crystal; space group; case; theory; remark; result; experimental value
BaAlTaO5; C2/c, No. 15; conduction-band electrons; HSE06+SOC; -; "largest ratio of power factor to scattering time at 300 K 26 ×10¹⁰ W/(m K² s); largest ratio of power factor to scattering time at 600 K 41 ×10¹⁰ W/(m K² s); largest ratio of power factor to scattering time at 900 K 54 ×10¹⁰ W/(m K² s)"; -
Bi2Ge3O9; P6_3/m, No. 176; -; r2SCAN meta-GGA; -; "wavenumber of the most intense Raman band 70 cm⁻¹; area fraction of the most intense Raman line in per cent 25; absolute Raman efficiency of the dominant peak 350 ×10⁻⁹ per cm per sr; total Raman scattering efficiency S 1400 ×10⁻⁹ per cm per sr; isotropic average of the electronic dielectric tensor 3.73"; -
CaCu2Ge2; I4/mmm, No. 139; conduction-band electrons; r²SCAN+SOC; The undoped crystal's own electrons and holes change the coefficient by 10 μV/K or more up to 10²¹ per cm³ at 300 K, up to 10²¹ at 600 K and up to 10²¹ at 900 K, and the second set's often at heavier doping and lower temperature too. Those values, of which some even have their sign reversed, hang on the overlap, and on giving electrons and holes the same relaxation time. r2SCAN can close a real gap; "thermopower at 900 K for a doping level of 1e+18 cm⁻³ 5 μV/K; thermopower at 900 K for a doping level of 1e+19 cm⁻³ 5 μV/K; thermopower at 900 K for a doping level of 1e+20 cm⁻³ 5 μV/K; thermopower at 900 K for a doping level of 1e+21 cm⁻³ 6 μV/K"; -
Cu2GaAlSe2S2; C2; -; r2SCAN meta-GGA; signs depend on the cell's orientation; "electro-optical coefficient r43 1.64 pm/V; electro-optical coefficient r32 1.57 pm/V; electro-optical coefficient r61 -1.32 pm/V; electro-optical coefficient r12 -1.26 pm/V; electro-optical coefficient r22 0.39 pm/V; electro-optical coefficient r41 0.31 pm/V"; -
zinc silicate-V; -; -; r2SCAN meta-GGA; -; "F_vib(50 K) 76 meV per atom; F_vib(100 K) 75 meV per atom; F_vib(200 K) 67 meV per atom; F_vib(298 K) 52 meV per atom; F_vib(600 K) -27 meV per atom; F_vib(1000 K) -186 meV per atom"; -
Li2O; P42/mnm; -; r2SCAN meta-GGA; -; static dielectric constant 7.1; Li2O (Fm-3m): static permittivity = 8.06 (by infrared reflectivity, on a single crystal)
Nb2Co2GaBi; I-42d, No. 122; at 600 kelvin; r2SCAN meta-GGA; -; "50% quantile of the κL-weighted phonon frequency distribution 69 cm⁻¹; 90% quantile of the κL-weighted phonon frequency distribution 165 cm⁻¹"; -
Ba2Zn(BO3)2; R-3m, No. 166; -; r2SCAN meta-GGA; -; static dielectric constant 13.1; -
PrCuIn; P-62m, No. 189; -; r2SCAN meta-GGA; -; "Fermi-surface rms of the electron group velocity 0.34 ×10⁶ m/s; logarithmic moment ωln of the Eliashberg function 10 meV; coupling-weighted RMS phonon energy 12 meV; λ⟨ω²⟩ 57 meV²; λ-weighted median phonon energy 10 meV; maximum phonon energy 22 meV"; -
perovskite erbium chromite; -; -; r²SCAN+U; -; "F_vib(50 K) 68 meV per atom; F_vib(100 K) 67 meV per atom; F_vib(200 K) 59 meV per atom; F_vib(298 K) 44 meV per atom; F_vib(600 K) -39 meV per atom; F_vib(1000 K) -203 meV per atom"; -
chalcopyrite silver aluminum telluride; -; conduction-band electrons; HSE06+SOC; -; "thermopower at 900 K for a doping level of 1e+18 cm⁻³ -408 μV/K; thermopower at 900 K for a doping level of 1e+19 cm⁻³ -224 μV/K; thermopower at 900 K for a doping level of 1e+20 cm⁻³ -127 μV/K"; -
ordered Cs0.5Li0.5NH2; P6_222, No. 180; -; r2SCAN meta-GGA; -; energy harvesting figure of merit in the optimum orientation 1.2 GPa; -
tristrontium uranate; P2_1/c, No. 14; -; r2SCAN meta-GGA; -; "F_vib(50 K) 50 meV per atom; F_vib(100 K) 47 meV per atom; F_vib(200 K) 33 meV per atom; F_vib(298 K) 10 meV per atom; F_vib(600 K) -98 meV per atom; F_vib(1000 K) -300 meV per atom"; -
SrMo2O4(AsO4)2; P21/c; at 600 K; r2SCAN meta-GGA; -; "a-axis lattice thermal conductivity of a single 100 nm grain 1.5 W/m·K; lattice thermal conductivity along the b axis within a single 100 nm grain 0.75 W/m·K; c-axis κph within one 100 nm crystallite 1.0 W/m·K"; -
α-boron trioxide; -; at 600 kelvin; r2SCAN meta-GGA; -; "50% quantile of the κL-weighted phonon frequency distribution 150 cm⁻¹; 90% quantile of the κL-weighted phonon frequency distribution 763 cm⁻¹"; -
manganese chromite; Fd-3m, No. 227; -; r²SCAN+U; -; "magnetic moment on the manganese atom -4.02 Bohr magnetons; magnetic moment on the chromium atom 2.44 Bohr magnetons"; -